Calculated properties

Compound & Space group & lab value & Method & Cell volume per atom [A^3/atom] \\
\hline
galena (lead monosulfide) & - & volume 25.91 Å³/atom (150 K, diffraction) & AM05 & 25.8 \\
Cd2Zn3S3Se2 & Imm2 & - & Stillinger-Weber (force field) & 22.9 \\
PbHg$_{3}$Se$_{4}$ & I$\bar{4}$2m, No. 121 & - & HSE06 hybrid DFT & 32.0 \\
Al5As2Sb3 & R3m & - & PET-OMAD-S (machine-learned potential) & 26.6 \\